Q: What does DFT-r2SCAN give for tetragonal Ac<sub>2</sub>PbPd<sub>2</sub> (space group P4/mbm)?
A: The shear modulus G is 26 GPa and the Young modulus is 70 GPa.

Task: estimate the DFT-PBEsol result for cubic CaGe<sub>3</sub>Rh (space group Pm-3n).
Answer: shear modulus G 41 GPa and Young modulus 109 GPa

Q: What does r²SCAN+rVV10 give for cubic N<sub>2</sub>Si (space group Pa-3)?
A: The shear modulus G is 372 GPa and the Young modulus is 827 GPa.

Task: estimate the DFT-r2SCAN result for Ru7IrB16 (space group Pmm2).
Answer: shear modulus G 165 GPa and Young modulus 417 GPa

Task: estimate the r²SCAN+rVV10 result for 4H-AsIn (space group P6<sub>3</sub>mc).
Answer: shear modulus G 28 GPa and Young modulus 74 GPa
In the lab, AsIn (F-43m) shows a shear modulus of 28 GPa and a Young's modulus of 74 GPa.

Q: What does r²SCAN+rVV10 give for rhombohedral CaHf<sub>2</sub>O<sub>6</sub>Sr (space group R3)?
A: The shear modulus G is 88 GPa and the Young modulus is 224 GPa.

Task: estimate the DFT-r2SCAN result for monoclinic CuNi<sub>4</sub>O<sub>15</sub>Sr<sub>6</sub> (space group C2).
Answer: shear modulus G 56 GPa and Young modulus 144 GPa

Q: What does DFT-r2SCAN give for orthorhombic YZn<sub>2</sub> (space group Imma)?
A: The shear modulus G is 46 GPa and the Young modulus is 115 GPa.

Q: What does DFT-r2SCAN give for orthorhombic Be<sub>11</sub>Ga<sub>2</sub>Pd<sub>13</sub> (space group Cmmm)?
A: The shear modulus G is 44 GPa and the Young modulus is 121 GPa.

Q: What does DFT-r2SCAN give for monoclinic AlFe<sub>3</sub>Mn (space group P2<sub>1</sub>/c)?
A: The shear modulus G is 69 GPa and the Young modulus is 174 GPa.

Q: What does DFT-r2SCAN give for trigonal B<sub>12</sub>HfIn<sub>9</sub>O<sub>36</sub>PbSc (space group P3)?
A: The shear modulus G is 66 GPa and the Young modulus is 173 GPa.

Q: What does DFT-r2SCAN give for Ba2Pt2Al (space group Fdd2)?
A: The shear modulus G is 19 GPa and the Young modulus is 52 GPa.

Task: estimate the DFT-r2SCAN result for TaSi2 (space group I4/mmm).
Answer: shear modulus G 154 GPa and Young modulus 364 GPa
Measurements on TaSi2 (P6222) find a Young's modulus of 337 GPa (293 K). Measurements on TaSi2 (P6422) find a shear modulus of 151 GPa (295 K, resonant ultrasound spectroscopy).

Q: What does DFT-r2SCAN give for tetragonal CsGe<sub>6</sub>Ni<sub>10</sub> (space group P4/mmm)?
A: The shear modulus G is 21 GPa and the Young modulus is 53 GPa.

Task: estimate the r²SCAN+rVV10 result for (AsH3)(H2S)3(As4S4)4 (space group P1).
Answer: shear modulus G 4 GPa and Young modulus 11 GPa

Task: estimate the DFT-r2SCAN result for VMo3C3 (space group Pm-3m).
Answer: shear modulus G 206 GPa and Young modulus 510 GPa